First-principles data

1. rocksalt cesium chloride, pressure: 6 GPa: r2SCAN meta-GGA volume 34.2 Å³/atom [experimental value: CsCl (Fm-3m) at ambient pressure: volume 43.24 Å³/atom (diffraction)]
2. CsPbCl2Br (P4/mmm), -3% uniaxial strain along [100]: DFT (PBEsol) (remark: without LO-TO splitting) highest zone-center phonon 177 cm-1
3. ordered ZnSnP$_{1.5}$As$_{0.5}$ (C2, monoclinic), ε$_{biax}$ = +1% in the (010) plane: HSE06@PBE calculated smallest direct gap 1.291 eV
4. NaLaHfZrO$_6$ (F$\bar{4}$3m, cubic): LAK (remark: doubtful) hole mass (harmonic mean over directions) 1.483 m_e
5. MnZnSn$_2$O$_6$ (R3, rhombohedral): PET-OMat-S (machine-learned potential) bulk modulus 135 GPa
6. ordered Cd$_{0.5}$Hg$_{0.5}$S$_{0.5}$Se$_{0.5}$ (Pmm2, orthorhombic), ε$_{biax}$ = +2.4% in the (001) plane: MS2 energy relative to the unstrained cell 3.698 meV/atom, mean in-plane stress, positive in tension 0.894 GPa
7. orthorhombic barium titanate, ε$_{biax}$ = -2.4% in the (001) plane: HSE06 hybrid DFT calculated smallest direct gap 3.689 eV [experimental value: unstrained BaTiO3 (tetragonal, P4mm): smallest direct gap 3.05 eV (single crystal, 298 K, from k^2 extrapolation, optical absorption edge)]
8. ordered Hf$_{0.5}$Zr$_{0.25}$Ti$_{0.25}$Si (Pm, monoclinic): r2SCAN meta-GGA (remark: doubtful: it includes the strain energy of another functional's geometry) formation energy -0.86 eV/atom
9. GaAl$_2$BN$_4$ (Cm, monoclinic): DFT (PBE) electron effective mass 0.35 m_e
10. ScTi2BiO6 (R3): SevenNet-0 (machine-learned potential) (remark: doubtful: it relaxed to a cell whose proportions differ from the given one's by over 8%) elastic constant C44 46.02 GPa, Poisson's ratio (Hill average) 0.352, longitudinal speed of sound in a polycrystal 5.696 km/s, transverse speed of sound in a polycrystal 2.722 km/s, elastic Debye temperature 397.0 K
11. MgZnO2 (Cm), +1.5% biaxial strain in the (001) plane: HSE06@PBE calculated smallest direct gap 3.630 eV [experimental value: MgZnO2 (alloy, P63mc): band gap 4.5 eV (film)]
12. ordered Mg$_{0.375}$Cd$_{0.5}$Hg$_{0.125}$Se (Pm, monoclinic), ε$_{biax}$ = +1% in the (010) plane: DFT-LDA lattice constant a 7.358 Å, lattice constant b 4.183 Å, lattice constant c 13.88 Å, density 5.268 g/cm³, mean distance to the nearest neighbour 2.573 Å, shortest distance from Se to its first shell of neighbours 2.551 Å
13. CuPt-ordered In$_{0.5}$Ga$_{0.5}$As (R3m, rhombohedral), ε$_{biax}$ = +1.5% in the (0001) plane: DFT (PBEsol) lattice constant a 4.218 Å, lattice constant c 20.26 Å, density 5.338 g/cm³, mean distance to the nearest neighbour 2.512 Å, shortest distance from As to its first shell of neighbours 2.450 Å, longest distance from As to its first shell of neighbours 2.638 Å
14. Fe$_5$Si$_3$ (P6$_3$/mcm, hexagonal): DFT (PBE) lattice constant a 6.703 Å, lattice constant c 4.680 Å, density 6.628 g/cm³, mean distance to the nearest neighbour 2.319 Å, shortest distance from Fe to its first shell of neighbours 2.312 Å, longest distance from Fe to its first shell of neighbours 2.859 Å [experimental value: a = 6.75 Å (η, hP16), density 6.55 g/cm³ (hexagonal)]
15. Mo$_3$ReTe$_8$ (Pmm2, orthorhombic): rev-vdW-DF2 formation energy -0.15 eV/atom
16. h-scandium nitride: WC calculated band gap 0.39 eV [experimental value: ScN (Fm-3m): band gap 0.9 eV]